{"compound": "monoclinic PtCoMg4Ba2", "space_group": "#12", "system": "2 + 2 superlattice", "method": "MACE-MPA-0 (machine-learned potential)", "volume [Å³/atom]": 26.9}
{"compound": "orthorhombic Ti6TeS", "space_group": "#38", "system": "1 + 1 superlattice", "method": "LDA", "remark": "doubtful: it includes the strain energy of another functional's geometry", "energy of formation [eV/atom]": -0.64}
{"compound": "monoclinic V5Nb5Ta2", "space_group": "#10", "system": "1 + 1 superlattice", "method": "PBEsol", "density of states within about 0.4 eV of the Fermi level [states/eV per atom]": 1.492}
{"compound": "tetragonal CoIr2Mn", "space_group": "#123", "method": "HISS", "computed band gap [eV]": 0.00}
{"compound": "tetragonal CuDyOSe", "space_group": "#129", "method": "SevenNet-l3i5 (machine-learned potential)", "volume [Å³/atom]": 16.6}
{"compound": "hexagonal InV2C", "space_group": "#194", "method": "MACE-MPA-0 (machine-learned potential)", "energy of formation [eV/atom]": -0.39}
{"compound": "tetragonal Ga2CoMgSr", "space_group": "#123", "method": "SOGGA", "energy of formation [eV/atom]": -0.26}
{"compound": "hexagonal CsMnBr3 (cesium manganese bromide)", "space_group": "#194", "measured": "volume 32.76 Å³/atom (diffraction)", "method": "r²SCAN+rVV10", "remark": "not the ground state", "volume [Å³/atom]": 31.8}
{"compound": "tetragonal Sn2Ca2AsP", "space_group": "#99", "method": "LDA", "volume [Å³/atom]": 24.9}
{"compound": "orthorhombic RuNb3", "space_group": "#63", "method": "LDA (VWN)", "density of states within about 0.4 eV of the Fermi level [states/eV per atom]": 0.652}
{"compound": "orthorhombic InBAl4P2Sb4", "space_group": "#25", "system": "2 + 2 superlattice", "method": "r2SCAN", "density [g/cm³]": 4.289, "mean distance to the nearest neighbour [Å]": 2.411, "lattice constant a [Å]": 4.141, "lattice constant b [Å]": 12.40, "lattice constant c [Å]": 11.80, "mean distance from In to its 4 nearest neighbours [Å]": 2.655}
{"compound": "tetragonal TlHfSc2", "space_group": "#123", "method": "RPA@r²SCAN", "energy of formation [eV/atom]": -0.15}
{"compound": "SrMg2SnGe", "space_group": "P4/mmm", "system": "2 + 2 superlattice", "method": "r2SCAN", "volume [Å³/atom]": 25.6}
{"compound": "tetragonal SnCu2Hf2SiP2", "space_group": "#115", "method": "PET-MAD-S 1.6 (machine-learned potential)", "elastic constant C44 [GPa]": 67.39, "Poisson's ratio (Hill average)": 0.262, "longitudinal speed of sound in a polycrystal [km/s]": 5.027, "transverse speed of sound in a polycrystal [km/s]": 2.856, "elastic Debye temperature [K]": 375.2}
{"compound": "Na4SiGeO6", "space_group": "Cm", "system": "1 + 1 superlattice", "method": "SOGGA", "transverse speed of sound in a polycrystal [km/s]": 3.229, "elastic Debye temperature [K]": 451.3}
{"compound": "tetragonal AlPt2", "space_group": "#139", "method": "PET-OMat-S (machine-learned potential)", "shear modulus (Hill average) [GPa]": 65.55, "Young's modulus (Hill average) [GPa]": 177.2, "elastic constant C11 [GPa]": 332.7, "elastic constant C12 [GPa]": 100.8, "elastic constant C13 [GPa]": 168.0, "elastic constant C33 [GPa]": 251.7}
{"compound": "hexagonal MoNbCN", "space_group": "#187", "system": "4 + 4 superlattice", "method": "TM", "volume [Å³/atom]": 10.7}
{"compound": "orthorhombic WHfSi", "space_group": "#62", "method": "SG4", "volume [Å³/atom]": 16.2}
{"compound": "monoclinic In2NaKAs2", "space_group": "#11", "system": "2 + 2 superlattice", "method": "HSE06", "computed band gap [eV]": 0.86}
{"compound": "monoclinic AlScAg2O4", "space_group": "#13", "system": "2 + 2 superlattice", "method": "PBEsol", "volume [Å³/atom]": 12.2}
{"compound": "Cd2MgSe2Te", "space_group": "Imm2", "method": "r2SCAN", "computed band gap [eV]": 1.43}
{"compound": "cubic NiTi3", "space_group": "#223", "method": "v2-sregTM", "density of states within about 0.4 eV of the Fermi level [states/eV per atom]": 1.308}
{"compound": "tetragonal Zn4S2SeTe", "space_group": "#82", "method": "DD-RSH-CAM", "computed band gap [eV]": 2.81}
{"compound": "monoclinic Y2SrSe2S2", "space_group": "#10", "system": "1 + 1 superlattice", "method": "r²SCANh", "computed band gap [eV]": 2.52}
{"compound": "Cs2SnGeCl2Br4", "space_group": "Cm", "system": "2 + 2 superlattice", "method": "PBEsol", "remark": "doubtful: differences from other cells or methods may come from unequal k-meshes, smearings or other settings", "hole mass (harmonic mean over directions) [m_e]": 0.099}
{"compound": "tetragonal Ag4CaBaGe4", "space_group": "#123", "system": "1 + 1 superlattice", "method": "PET-MAD-S 1.6 (machine-learned potential)", "volume [Å³/atom]": 21.6}
{"compound": "A15 Mo3Ga", "space_group": "Pm-3n", "measured": "volume 15.06 Å³/atom (30 K, diffraction)", "method": "PBEsol", "volume [Å³/atom]": 14.8}
{"compound": "tetragonal dimolybdenum boride", "method": "BLYP", "density of states within about 0.4 eV of the Fermi level [states/eV per atom]": 0.666}
{"compound": "PtGeO", "space_group": "Pca21", "method": "r2SCAN", "remark": "doubtful", "hole mass (harmonic mean over directions) [m_e]": 1.597}
{"compound": "tetragonal VDy2AsO8", "space_group": "#119", "system": "1 + 1 superlattice", "method": "MACE-MPA-0 (machine-learned potential)", "elastic Debye temperature [K]": 418.0}
{"compound": "monoclinic Ba6S5", "space_group": "#12", "method": "r2SCAN", "density [g/cm³]": 4.104, "mean distance to the nearest neighbour [Å]": 3.176, "lattice constant a [Å]": 7.874, "lattice constant b [Å]": 13.63, "lattice constant c [Å]": 7.872, "β of the conventional cell [°]": 109.5}
{"compound": "tetragonal IrCoZr4", "space_group": "#97", "method": "r2SCAN", "volume [Å³/atom]": 19.5}